{"compound": "Hf5N4(130) slab", "space_group": "I4/m", "method": "r2SCAN", "workfunction [eV]": 2.8}
{"compound": "marcasite FeTe2", "space_group": "Pnnm", "method": "HSE06", "calculated band gap Eg [eV]": 1.1, "measured": "band gap = 0.35 eV (electrical transport)"}